DFT results

PBEsol+D3(BJ) gives ordered Sn0.5Si0.5O2 in P-3m1, trigonal a calculated smallest direct gap of 1.962 eV. PET-OMat-S (machine-learned potential) predicts that TiSnS2Se2 in Cm has an average volume per atom of 24.1 Å^3/atom. HSE06@PBE predicts that Zn3S2Se in P3m1, trigonal (+3.6% biaxial strain in the (0001) plane, other dimensions held) has a calculated band gap of 2.33 eV. optB88-vdW predicts that PtNi5 in P2/m, monoclinic has a magnetic moment of 0.59 Bohr magnetons per atom. rev-vdW-DF2 predicts that Ca3SiSe in P3m1, trigonal has a calculated band gap of 0.75 eV. r2SCAN gives PtSn4 in Ccce, orthorhombic (+0.5% biaxial strain in the (001) plane) a longest Pt–neighbour distance in the first coordination sphere of 2.818 angstrom and an out-of-plane strain ε_⊥ for the (001) orientation of -0.369 %. HSE06 gives Li2HfWO6 in P4/m, tetragonal a calculated smallest direct gap of 3.694 eV. Measurements on unstrained Ni3Sn4 (C2/m) find a band gap of 0 eV (metallic, no gap). PBEsol gives Ni3Sn4 in C2/m (+1% biaxial strain in the (001) plane) a calculated band gap of 0.00 eV. PBE0@PBE gives SnSSe in R3m, rhombohedral (+1.6% uniaxial strain along [1-100], other dimensions held) a calculated smallest direct gap of 1.979 eV. PET-MAD-S 1.6 (machine-learned potential) predicts that ZrMoN2 in R-3m (+1.5% biaxial strain in the (0001) plane, other dimensions held) has an E(ε) − E(0) of 8.343 meV/atom and a mean in-plane stress σ_∥ (positive = tensile) of 7.779 GPa. HSE06@PBE predicts that InGa3Se3S in P3m1, trigonal has a calculated band gap of 1.41 eV. r2SCAN gives a sheet of GaTe (on the lattice of GaSe) an electron affinity (EA) of 3.47 eV. PBE predicts that BaMn2Sb2 in I4/mmm, tetragonal (+2.4% uniaxial strain along [110], other dimensions held) (remark: not the ground state) has a magnetic moment of 1.51 Bohr magnetons per atom. HSE06 gives Mg2SiMoO7 in Cm a calculated smallest direct gap of 4.107 eV. r2SCAN gives CaAg3 in I4/mmm an average volume per atom of 20.4 Å^3/atom. revPBE+D3(BJ) predicts that MgGeO2 in P4mm has a conduction-band effective mass of 0.71 m0. optB88-vdW predicts that ordered NiGe0.5Si0.5 in Pmn2_1, orthorhombic (+1% biaxial strain in the (010) plane) has a DOS near E_F (about ±0.2 eV) of 0.317 states/eV per atom. LDA predicts that LiBiHf2O6 in Fm-3m (remark: without LO-TO splitting) has a highest Γ-point phonon frequency of 933 cm-1. PET-OMat-S (machine-learned potential) gives ordered NiSe0.5S0.5 in P-6m2, hexagonal a shear modulus (VRH average) of 16.30 GPa, an aggregate Young's modulus Y (VRH) of 46.76 GPa, a stiffness matrix element C11 of 154.5 GPa, a stiffness matrix element C12 of 107.5 GPa, a stiffness matrix element C13 of 95.68 GPa and a stiffness matrix element C33 of 161.1 GPa. In experiments on unstrained MnFe2Si (Fm-3m), the volume is 10.92 Å³/atom (diffraction). PBE predicts that MnFe2Si in R-3m, rhombohedral (-1% biaxial strain in the (11-20) plane) (remark: doubtful) has an average volume per atom of 10.8 Å^3/atom. PBEsol predicts that RbAgCl2 in P4/mmm, tetragonal (remark: doubtful) has a directional harmonic mean hole mass ⟨1/m_h*⟩⁻¹ of 0.893 m0. r2SCAN gives Nb6SiC2N3 in Amm2, orthorhombic (+0.8% uniaxial strain along [001]) a lattice parameter a of 5.973 angstrom, a cell parameter along the b axis of 2.977 angstrom, a c of 16.42 angstrom, a ρ_calc of 7.413 g/cm^3, an average nearest-neighbor distance ⟨d_NN⟩ of 2.263 angstrom and a shortest C nearest-neighbour distance of 2.224 angstrom. PBE predicts that InGa2AlO6 in R3, rhombohedral (+2.4% biaxial strain in the (0001) plane, other dimensions held) (remark: doubtful) has a directional harmonic mean hole mass ⟨1/m_h*⟩⁻¹ of 1.724 m0. PBE0@PBE predicts that RbTlO in P4/nmm has a calculated smallest direct gap of 2.533 eV.